{"compound": "melonite (NiTe2)", "method": "r2SCAN+rVV10", "energy of formation [eV/atom]": -0.24, "experiment": "formation enthalpy = -21 kcal/mol (298 K)"}
{"compound": "V6NiGa", "space_group": "Pm-3", "method": "r2SCAN+rVV10", "net moment [μB/atom]": 0.35}
{"compound": "SrCeO3", "space_group": "Pnma", "method": "DFT-PBE", "energy of formation [eV/atom]": -3.17, "experiment": "formation enthalpy = -1687 kJ/mol (298.15 K, solution calorimetry in HCl + KI)"}
{"compound": "SiNH", "space_group": "No. 45", "method": "DFT-r2SCAN", "calculated band gap [eV]": 5.65}
{"compound": "Na2CuV2F14", "space_group": "C2", "method": "HSE06+D3", "net moment [μB/atom]": 0.00}
{"compound": "YNb4N5", "space_group": "No. 166", "method": "DFT-r2SCAN", "energy of formation [eV/atom]": -1.41}
{"compound": "ZrTaCo2H6", "space_group": "No. 38", "method": "DFT-r2SCAN", "calculated band gap [eV]": 0.00}
{"compound": "K3(CO3)F", "space_group": "No. 167", "method": "DFT-r2SCAN", "electronic permittivity by r2SCAN": 2.20}
{"compound": "LiCa2AuO4", "space_group": "No. 123", "method": "DFT-r2SCAN", "density [g/cm³]": 5.87, "energy above competing phases [meV/atom]": 37, "cohesive energy [eV/atom]": 4.67}
{"compound": "Ra2SbSe", "space_group": "No. 12", "method": "DFT-r2SCAN", "density [g/cm³]": 6.42, "energy above competing phases [meV/atom]": 66, "cohesive energy [eV/atom]": 3.61}
{"compound": "NiHfCl6", "space_group": "R-3", "method": "r2SCAN+U", "calculated least direct gap [eV]": 2.96}
{"compound": "K2NaAu3Bi2", "space_group": "No. 160", "method": "r2SCAN+rVV10", "shear modulus [GPa]": 13, "Young's modulus [GPa]": 33}
{"compound": "vacancy-ordered double perovskite Rb2PtBr6", "space_group": "Fm-3m", "method": "an optimally tuned hybrid (PBE-based)", "tuned share of exact exchange at short range [%]": 39.9, "spread of the Wannier function that it's tuned on [Å²]": 3.32}
{"compound": "CrGa", "space_group": "No. 227", "method": "HSE06+D3", "energy of formation [eV/atom]": -0.04}
{"compound": "TlTaS3", "space_group": "No. 148", "method": "r2SCAN+rVV10", "density [g/cm³]": 6.25, "cohesive energy [eV/atom]": 4.88}
{"compound": "SbSeBr", "space_group": "No. 62", "method": "r2SCAN+D4", "calculated band gap [eV]": 1.58, "experiment": "band gap = 1.84 eV (SbSI type)"}
{"compound": "Ca4MnO5", "space_group": "I4/m", "method": "r2SCAN+U", "largest atomic moment [μB]": 4.33, "magnetisation [T]": 0.00, "lead of parallel spins over the best other order [meV per magnetic atom]": -10.4}
{"compound": "CuCd(OH)4", "space_group": "No. 4", "method": "DFT-HSE06", "calculated band gap [eV]": 3.72}
{"compound": "BiF3", "space_group": "No. 40", "method": "DD-r2SCANH with spin-orbit coupling", "excess of the least direct gap over the band gap by DD-r2SCANH [eV]": 0.00}
{"compound": "CuBe2AlSe4", "space_group": "Pmn21", "method": "DFT-r2SCAN", "density [g/cm³]": 4.55, "energy above competing phases [meV/atom]": 25, "cohesive energy [eV/atom]": 3.97}
{"compound": "UBC", "space_group": "Cmcm", "method": "DFT-r2SCAN", "density [g/cm³]": 11.88, "energy above competing phases [meV/atom]": -41, "cohesive energy [eV/atom]": 6.94, "states at Fermi level [per eV per atom]": 0.54}
{"compound": "CoThI5Br", "space_group": "P21", "method": "r2SCAN+U", "net moment [μB/atom]": 0.00}
{"compound": "TlAcTe2", "space_group": "No. 166", "method": "HSEsol", "volume [Å³/atom]": 39.0}
{"compound": "SrCdZn", "space_group": "No. 187", "method": "DFT-r2SCAN", "volume [Å³/atom]": 27.5}
{"compound": "Ag2PtCl6", "space_group": "No. 148", "method": "DD-r2SCANH with spin-orbit coupling", "excess of the least direct gap over the band gap by DD-r2SCANH [eV]": 0.11}
{"compound": "PbReO3", "space_group": "No. 74", "method": "DFT-r2SCAN", "largest altermagnetic splitting [eV]": 0.27, "mean altermagnetic splitting [eV]": 0.053, "lead of the best altermagnetic order over the best other [meV per magnetic atom]": 124.6}
{"compound": "TiNb6C", "space_group": "No. 139", "method": "r2SCAN+rVV10", "energy of formation [eV/atom]": -0.16}
{"compound": "PbZr5Te3Se", "space_group": "No. 1", "system": "NSP calculation", "method": "DFT-r2SCAN", "energy of formation [eV/atom]": -0.88}
{"compound": "MgTiV2N4", "space_group": "No. 164", "method": "DFT-r2SCAN", "net moment [μB/atom]": 0.00}
{"compound": "SiC2F5", "space_group": "No. 2", "method": "r2SCAN+rVV10", "density [g/cm³]": 2.21, "energy above competing phases [meV/atom]": 57, "cohesive energy [eV/atom]": 5.47}
{"compound": "KCrCl2", "space_group": "No. 140", "method": "r2SCAN with spin-orbit coupling in second variation", "orbital moment of the most magnetic atom in r2SCAN [μB]": -0.007}
{"compound": "BaPoTeO6", "space_group": "P-6c2", "method": "DFT-HSE06", "calculated least direct gap [eV]": 4.40}